{"formula": "SrLi2Ge", "sg": "#59", "xc": "DFT (r2SCAN)", "bulk elastic modulus [GPa]": 29}
{"formula": "CuZr32C31", "sg": "#221", "case": "no spin", "xc": "DFT (r2SCAN)", "crystal density [g/cm^3]": 6.58, "atomization energy per atom [eV atom⁻¹]": 7.54, "total DOS at the Fermi energy [per eV per atom]": 0.191}
{"formula": "Zr3HfO8", "sg": "#2", "xc": "G₀W₀@r²SCAN", "calculated G₀W₀ quasiparticle band gap [eV]": 5.69}
{"formula": "Bi2LaO4I", "sg": "#123", "xc": "DFT (r2SCAN)", "net spin moment [Bohr magnetons per atom]": 0.0}
{"formula": "Al2AgNaO4", "sg": "#7", "xc": "hybrid DFT (HSE06)", "formation energy from the elements [eV atom⁻¹]": -2.3}
{"formula": "Ga3FeO6", "sg": "#11", "xc": "r²SCAN+U", "calculated direct band gap [eV]": 2.78, "calculated energy gap including spin-orbit interaction [eV]": 2.70, "measured": "Ga1.5Fe0.5O3 (alloy, C2/m): smallest direct gap = 3.68 eV (film, doped, optical transmission), band gap = 2.78 eV (film, doped, optical transmission)"}
{"formula": "Ir3Hf", "sg": "#194", "xc": "DFT (r2SCAN)", "average formation energy E_f for a vacancy set [eV]": 2.69}
{"formula": "TcSnBi14As8S12", "sg": "#156", "xc": "r²SCAN+rVV10", "volume [Å³ per atom]": 26}
{"formula": "ZrZnK2Se3S", "sg": "#8", "xc": "DFT (r2SCAN)", "formation energy from the elements [eV atom⁻¹]": -1.4}
{"formula": "BiSeI (bismuth selenide iodide)", "sg": "#62", "xc": "rev-vdW-DF2", "crystal density [g/cm^3]": 6.97, "decomposition energy (negative if stable) [meV/atom]": -11, "measured": "density = 7.16 g/cm³ (298 K, X-ray)"}
{"formula": "CuScGe", "sg": "#189", "case": "(11-21) facet", "xc": "RPBE", "RPBE adsorption energy of H [eV]": -0.69}
{"formula": "Sc3LaO5", "sg": "#63", "xc": "DFT (r2SCAN)", "formation energy from the elements [eV atom⁻¹]": -3.5}
{"formula": "CuCa4NaRb2I12", "sg": "#12", "case": "(001) facet", "xc": "r²SCAN+rVV10", "E_vac − E_VBM [eV]": 5.9}
{"formula": "Cs20As4PoS15F8", "sg": "#8", "xc": "DFT (r2SCAN)", "formation energy from the elements [eV atom⁻¹]": -1.6}
{"formula": "Sm2Ni2Si2I", "sg": "P-4m2", "xc": "PBEsol with Hubbard-I f levels", "calculated E_g in the Hubbard-I limit (zero or 4f-level-limited) [eV]": 0.00}
{"formula": "Ta3Li3B8", "sg": "#166", "xc": "DFT (r2SCAN)", "formation energy from the elements [eV atom⁻¹]": -0.5}
{"formula": "BaAg2GeS4", "sg": "I-42m", "xc": "HSE06 with spin-orbit coupling where it matters, averaged at 300 K, over all directions", "direction-averaged hole mass from HSE06 [mₑ]": 0.56}
{"formula": "KBa2Y(CN2)4", "sg": "P422", "xc": "PBEsol, at the ground state's structure", "estimated energy of the trivalent cerium 5d state below the bottom of the conduction band [eV]": 0.25}
{"formula": "ThCeO4", "sg": "#141", "xc": "DFT (r2SCAN)", "net spin moment [Bohr magnetons per atom]": 0.0}
{"formula": "BiRu4Zr3", "sg": "#123", "xc": "r²SCAN+rVV10", "remark": "the magnetic order is undecided", "net spin moment [Bohr magnetons per atom]": 0.1}
{"formula": "MoO5S", "sg": "#85", "xc": "DFT (r2SCAN)", "maximum local magnetic moment [μB]": 1.25, "net magnetization [T]": 0.00, "energy change from FM to the most stable non-FM ordering [meV per magnetic atom]": -7}
{"formula": "Gd2O3 (gadolinium sesquioxide)", "sg": "#64", "xc": "DFT (r2SCAN)", "formation energy from the elements [eV atom⁻¹]": -3.6, "measured": "Gd2O3 (Ia-3): formation enthalpy = -434 kcal/mol (298 K)"}
{"formula": "Hf2Sc2CsN5", "sg": "#166", "xc": "DFT (r2SCAN)", "volume [Å³ per atom]": 14}
{"formula": "Ga9Ag2Sr3", "sg": "#71", "xc": "DFT (r2SCAN)", "bulk elastic modulus [GPa]": 57}
{"formula": "W17Ta5GeAs", "sg": "#107", "xc": "DFT (r2SCAN)", "crystal density [g/cm^3]": 17.45, "decomposition energy (negative if stable) [meV/atom]": 72, "atomization energy per atom [eV atom⁻¹]": 7.65, "total DOS at the Fermi energy [per eV per atom]": 0.42}
{"formula": "MgSc8(SH)6Se2S8", "sg": "C2", "xc": "the study of doping limits (r²SCAN, against HSE06's band edges)", "n-type pinning energy below the CBM [eV]": 1.01, "p-type Fermi level limit above E_v [eV]": 1.07, "doping limit (lesser of n-type and p-type) [eV]": 1.01}
{"formula": "Zn3K2O4", "sg": "#15", "case": "(010) facet", "xc": "DFT (r2SCAN)", "γ_surf [J/m^2]": 0.6}
{"formula": "Zn4Mg5Li12S15", "sg": "#44", "case": "(101) facet, another cut", "xc": "DFT (r2SCAN)", "remark": "may be polar", "γ_surf [J/m^2]": 0.6}
{"formula": "Mo3Ta3S2", "sg": "#99", "case": "no spin", "xc": "r²SCAN+rVV10", "crystal density [g/cm^3]": 11.23, "atomization energy per atom [eV atom⁻¹]": 6.62, "total DOS at the Fermi energy [per eV per atom]": 0.578}
{"formula": "NiY2Si3", "sg": "#20", "xc": "DFT (r2SCAN)", "formation energy from the elements [eV atom⁻¹]": -0.9}
{"formula": "Ba7Ru4O15Cl2", "sg": "R-3m", "xc": "DFT (r2SCAN)", "volume [Å³ per atom]": 18, "measured": "volume = 17.79 Å³/atom (diffraction)"}
{"formula": "InPt5Hf", "sg": "#123", "xc": "DFT-LDA", "shear modulus G [GPa]": 90, "E [GPa]": 236}